YSc3Ga2N6 (P3m1) | r²SCAN0 | theoretical lowest direct band-gap energy E_dir 2.834 eV
MgSnN2 (R3m, no. 160) | HSEsol | theoretical band gap 0.54 eV [experimental value: MgSnN2 (alloy, Fm-3m): band gap = 2.3 eV]